TaWMoP3 (space group P3m1); PBEsol; volume per atom: 14.6 Å3/atom
bct Sn (space group I4/mmm); PBE; volume per atom: 27.7 Å3/atom; vs measured: volume 29.51 Å³/atom (diffraction)
TiSiC2 (space group #156), +1.5% [11-20] uniaxial strain; PET-MAD-S 1.6 (machine-learned potential); volume per atom: 11.8 Å3/atom
2H-CuInO2, under 2 GPa; LDA; volume per atom: 13.1 Å3/atom; vs measured: CuInO2 (R-3m) at ambient pressure: volume 13.60 Å³/atom (diffraction)
KMgH3 (space group #221); PBE; volume per atom: 13.0 Å3/atom; vs measured: volume 13.04 Å³/atom (diffraction)
hexagonal NbB2, under 8 GPa; rev-vdW-DF2; volume per atom: 9.0 Å3/atom
B4PN3 (space group #8); PBEsol; volume per atom: 7.3 Å3/atom
AlB2-type HfB2, under 7.5 GPa; r²SCAN; volume per atom: 9.6 Å3/atom; vs measured: HfB2 (P6/mmm) at ambient pressure: volume 9.90 Å³/atom (diffraction)
hcp Y (space group P63/mmc); AM05; volume per atom: 31.6 Å3/atom; vs measured: volume 33.01 Å³/atom (diffraction)
NaZnSb (space group P4/nmm), at 3 GPa; PET-MAD-S 1.6 (machine-learned potential); volume per atom: 22.2 Å3/atom; vs measured: NaZnSb (P4/nmm) at ambient pressure: volume 24.61 Å³/atom (diffraction)
TiNbN2 (space group #187); MACE-MPA-0 (machine-learned potential); volume per atom: 10.4 Å3/atom
SiC (space group #194); r²SCAN; volume per atom: 8.3 Å3/atom; vs measured: SiC (R3m): volume 10.36 Å³/atom (diffraction)
Al2AsP (space group #115); PBE; volume per atom: 22.2 Å3/atom
antifluorite Na2O; PET-OMAD-S (machine-learned potential); volume per atom: 14.2 Å3/atom; vs measured: volume 14.25 Å³/atom (diffraction)
MgZn2-type BaMg2; PET-OMAD-S (machine-learned potential); volume per atom: 32.4 Å3/atom; vs measured: volume 34.04 Å³/atom (293 K, diffraction)
ω-Ti, under 12 GPa; PET-OMAD-S (machine-learned potential); volume per atom: 15.0 Å3/atom; vs measured: Ti (P63/mmc) at ambient pressure: volume 17.64 Å³/atom (diffraction)
LiCuGa2Te4 (space group #82); LDA; volume per atom: 26.8 Å3/atom
TaMo3 (space group #221); EAM (force field); volume per atom: 17.3 Å3/atom
1T-LiTiS2 (space group #164), under biaxial strain of +0.8% in the (11-20) plane; PBE; volume per atom: 16.2 Å3/atom; vs measured: unstrained LiTiS2 (P-3m1): volume 16.03 Å³/atom (diffraction)
rock salt CdSe; PBE; volume per atom: 23.5 Å3/atom; vs measured: CdSe (P63mc): volume 28.05 Å³/atom (diffraction)
SnSi5 (space group #119); r²SCAN; volume per atom: 22.3 Å3/atom
cubic ReO3, under 20 GPa; PBEsol; volume per atom: 12.5 Å3/atom; vs measured: ReO3 (Pm-3m) at ambient pressure: volume 13.02 Å³/atom (diffraction)
alpha′-Ag3In (space group Pm-3m), at 2.5 GPa; PBEsol; volume per atom: 17.3 Å3/atom; vs measured: Ag3In (Pm-3m) at ambient pressure: volume 17.79 Å³/atom (diffraction)
Cd2SSe (space group #115), -1% [001] uniaxial strain; rev-vdW-DF2; volume per atom: 27.7 Å3/atom